DFT results

When HfSnTe4 in P4/mmm, no. 123 (at 1 GPa) is calculated with MACE-MPA-0 (machine-learned potential), the mean atomic volume is 30.5 Å3/atom.
We ran PBE on Fe2Co3Au3 in Pmmm, no. 47 (at 8 GPa) and found that its magnetization M is 1.36 μB per atom.
When HfSi2CGe2 in P3m1, no. 156 is calculated with revTPSS, the electronic DOS in a window of about ±0.2 eV centered on the Fermi energy is 0.416 states/eV per atom.
When Al4P2AsSb in Pmm2, no. 25 is calculated with PBE, the mean atomic volume is 23.7 Å3/atom.
When WPt3 in I4/mmm (-2.25% biaxial strain in the (001) plane) is calculated with PBE (remark: without LO-TO splitting), the highest Γ-point phonon frequency is 199 1/cm.
We ran r2SCAN on PtNi3Si4 in Pm, no. 6 (+1.5% biaxial strain in the (001) plane, other dimensions held) and found that its mean NN distance is 2.317 Å, its minimum first-shell coordination distance d_min of Pt is 2.382 Å and its first-shell Pt bond distance (max.) is 2.804 Å.
We ran PBE+U on Gd2Tl2SbBi3 in P6/mmm, no. 191 and found that its theoretical k-mesh bandgap (can be wider than the actual bandgap, values under 0.1 eV given as 0) is 0.00 eV.
When Ge4SSe3 in Pm is calculated with GW (G0W0@PBEsol), the theoretical bandgap is 1.03 eV. As measured, GeS0.25Se0.75 (alloy, Pnma) has a band gap of 1.27 eV (nanostructure, diffuse reflectance).
When GeSiO4 in P2_1, no. 4 is calculated with PBE, the mean atomic volume is 15.5 Å3/atom.
We ran PBE on Zn2SSe in P3m1, no. 156 (-0.75% uniaxial strain along [11-20]) and found that its strain energy per atom is 0.346 meV/atom and its uniaxial tensile stress (negative in compression) is -0.605 GPa.
We ran PBEsol on trititanium pentoxide in C2/m, no. 12 (-0.5% biaxial strain in the (100) plane) and found that its mean atomic volume is 10.6 Å3/atom. In the lab, unstrained Ti3O5 (C2/m) shows a volume of 10.93 Å³/atom (diffraction).
When Sc2SnO5 in Cmcm, no. 63 is calculated with rigid-ion Morse (force field), the mean atomic volume is 13.4 Å3/atom.